Simulation summary

MACE-MPA-0+D3(BJ) (machine-learned potential) predicts that InGa3Te2Se2 (P1) has a volume of 28 Å³/atom.
DFT-PBEsol gives SmAsTe (Pnma) a volume of 26 Å³/atom. Experiment gives it a volume of 25.89 Å³/atom (293 K, diffraction).
MACE-MPA-0 (machine-learned potential) predicts that Mg3Zn5S3O2SeTe2 (Pmm2) has a volume of 21 Å³/atom.
DFT-r2SCAN gives Ti4InN2Se (Amm2) a volume of 14 Å³/atom.
DFT-PBEsol gives Y3Al2N5 (Immm) a volume of 12 Å³/atom.
DFT-r2SCAN gives Nb2Te3 (C2/m) (remark: doubtful: it relaxed to a cell whose proportions differ from the given one's by over 8%) a volume of 27 Å³/atom.
DFT-HSE06 gives SnAg (P6_3/mmc) a volume of 23 Å³/atom.
SevenNet-l3i5 (machine-learned potential) gives Ti6In2O (Fm-3m) a volume of 16 Å³/atom.
DFT-PBEsol predicts that La3Rh2AgIn3 (P-62m) has a volume of 23 Å³/atom.
DFT-HSE06 predicts that RbSbF3Br (P-1) has a volume of 24 Å³/atom. In the lab, it shows a volume of 22.29 Å³/atom (diffraction).
LAK gives cubic SnTe a volume of 35 Å³/atom. In experiments on SnTe (Fm-3m), the volume is 31.45 Å³/atom (diffraction).
DFT-PBEsol gives Lu3ScNb4Si4 (I4mm) a volume of 19 Å³/atom.